DFT results

trigonal ordered GeS$_{1.5}$Se$_{0.5}$ (space group P3m1)
functional: vdW-DF-C09
calculated bandgap: 0.00 eV

monoclinic CdSnO$_3$ (space group C2/m), (001) biaxial strain, ε = -2%
functional: PET-OMAD-S (machine-learned potential)
mean atomic volume: 12.9 Å^3/atom

monoclinic ordered Sc$_{0.5}$In$_{0.5}$N (space group Pm)
functional: DFT (PBE)
directionally averaged hole effective mass (harmonic mean): 0.587 m_0

CdI$_2$, 2D sheet
functional: DFT (r2SCAN)
unit-cell parameter a: 4.287 Å
mean nearest-neighbour distance: 3.013 Å
vertical height h between the lowest and highest atoms: 3.438 Å
minimum first-shell coordination distance d$_{min}$ of I: 3.013 Å
maximum first-shell I–neighbour separation r$_{max}$: 3.013 Å

monoclinic Sn$_5$Ge$_5$Si$_2$ (space group Cm)
functional: DFT (PBE)
unit-cell parameter a: 18.71 Å
unit-cell parameter b: 4.271 Å
c-axis lattice parameter: 8.651 Å
density ρ: 5.001 g/cc
mean nearest-neighbour distance: 2.549 Å
cell angle beta (conventional cell): 103.3 °

AgCrSe2 (space group R3m)
functional: PBE+U
mean atomic volume: 22.1 Å^3/atom
experimental value: volume = 20.74 Å³/atom (300 K, diffraction)

cubic Fe$_5$Co$_3$ (space group Im$\bar{3}$m)
functional: DFT (PBEsol)
mean atomic volume: 11.0 Å^3/atom

Bi2In4SeTe8 (space group Cm)
functional: PBE+D3(BJ)
mean atomic volume: 30.8 Å^3/atom